r²SCAN predicts that Cd2ZnSSe2 in Cm (+1% biaxial strain in the (100) plane) has a unit-cell parameter a of 15.19 Å, a b lattice parameter of 4.189 Å, a unit-cell parameter c of 10.11 Å, a density ρ of 5.155 g/cc, an average distance from each atom to its closest neighbor of 2.509 Å and a shortest S nearest-neighbour distance of 2.384 Å.
PBE+rVV10L predicts that WSeTe in P3m1, No. 156 has a V/N of 23 Å³ per atom.
LDA gives rhombohedral antimony ((10-10) in-plane biaxial strain of -3%) (remark: doubtful) a density of electronic states g(E) within roughly 0.2 eV on either side of the Fermi level of 0.085 states/eV per atom.
GFN1-xTB (tight binding) gives 4H-germanium in P6_3/mmc, No. 194 a V/N of 24 Å³ per atom. As measured, Ge (Fd-3m) has a volume of 22.64 Å³/atom (298 K, diffraction).